First-principles data

TiRu3O8 (Immm)
functional: r²SCAN
volume: 10.5 Å³/atom

FrLuS2 (P63/mmc)
functional: TASK
electron effective mass: 0.48 m_e

TlCs4I4Cl (I4), +1.6% [100] uniaxial strain
functional: PET-OMAD-S (machine-learned potential)
remark: without LO-TO splitting
highest zone-center phonon: 113 cm-1

Cd4SeTe3 (Pm)
functional: PET-OMAD-S (machine-learned potential)
lowest optical phonon at the zone centre (negative if imaginary): 26.15 cm⁻¹

RuTa3 (Immm)
functional: WC
density of states within about 0.2 eV of the Fermi level: 0.557 states/eV per atom
mean Fermi velocity: 5.000 10⁵ m/s

SnCs2Se3 (Cmcm)
functional: MACE-MPA-0+D3(BJ) (machine-learned potential)
lowest optical phonon at the zone centre (negative if imaginary): 13.40 cm⁻¹

SnZr (P4/mmm)
functional: LDA
density of states within about 0.2 eV of the Fermi level: 0.533 states/eV per atom

V3B4 (Immm), +2% uniaxial strain along [100], other dimensions held
functional: r²SCAN
calculated band gap: 0.00 eV

Al2PtNb (P4/mmm)
functional: GGA-PBEsol
density of states within about 0.2 eV of the Fermi level: 0.445 states/eV per atom
mean Fermi velocity: 4.370 10⁵ m/s

AuRaTeF (P4/nmm)
functional: GGA-PBEsol
remark: doubtful: the gap is so narrow that the bands may be inverted
electron effective mass: 0.31 m_e

magnesium silicon nitride (I-42d), constrained to the CdSiN2 lattice
functional: GGA-PBEsol
static dielectric constant: 10.8
experimental value: unstrained MgSiN2 (Pna21): static permittivity 10 (powder)

L12 GaFe3, biaxial ε∥ = -2%, (001) plane
functional: vdW-DF2
density of states within about 0.2 eV of the Fermi level: 0.557 states/eV per atom
mean Fermi velocity: 2.669 10⁵ m/s
spin polarisation near the Fermi level: -32.92 %
largest spin moment on one atom: 2.377 μB
energy relative to the unstrained cell: 3.795 meV/atom
mean in-plane stress, positive in tension: -2.599 GPa
experimental value: unstrained GaFe3 (Fm-3m): ordered moment 1.5 μB (for Fe, 298 K, site A)

Rb3TeH (Pm-3m)
functional: GGA-PBEsol
volume: 33.9 Å³/atom

ScNi2Ge2 (I4/mmm)
functional: r²SCAN
density of states within about 0.2 eV of the Fermi level: 0.739 states/eV per atom
Drude plasma energy (mean over directions): 4.800 eV
Drude plasma energy (in the basal plane): 4.168 eV
Drude plasma energy (along c): 5.864 eV
resistivity times mean free path, ρλ (mean over directions): 9.563 10⁻¹⁶ Ω m²
resistivity times mean free path, ρλ (in the basal plane): 11.78 10⁻¹⁶ Ω m²

MgPb4S5 (R3m)
functional: r²SCAN
formation energy: -0.70 eV/atom

Al2NP (R3m), -3% biaxial strain in the (0001) plane
functional: N12
energy relative to the unstrained cell: 18.02 meV/atom
mean in-plane stress, positive in tension: -5.546 GPa

GaZnPdRu (Pmmm)
functional: TPSS
formation energy: -0.46 eV/atom

CuAuV3 (I4mm)
functional: r²SCAN
resistivity at 300 K: 51.9 μΩ cm

Zn2AuHf (F-43m), constrained to the HfPdZn2 lattice
functional: HSE06
density of states within about 0.2 eV of the Fermi level: 0.278 states/eV per atom
mean Fermi velocity: 8.318 10⁵ m/s

LiYS2 (P-3m1)
functional: r²SCAN
formation energy: -2.09 eV/atom

Nb2Ti2CN3 (P4mm)
functional: PET-OMAD-S (machine-learned potential)
volume: 10.1 Å³/atom

calcium bismuthide (P-3m1)
functional: PBEsol+D3(BJ)
formation energy: -0.90 eV/atom
experimental value: formation enthalpy -448 kJ/mol (La2O3 type (D5_2), 298 K)

Li4Rb2KCsTe4 (I4mm), biaxial ε∥ = -1.5%, (001) plane
functional: GGA-PBEsol
energy relative to the unstrained cell: 1.519 meV/atom
mean in-plane stress, positive in tension: -0.521 GPa

W2PtCoP4 (P-3m1)
functional: GGA-PBEsol
bulk modulus: 234 GPa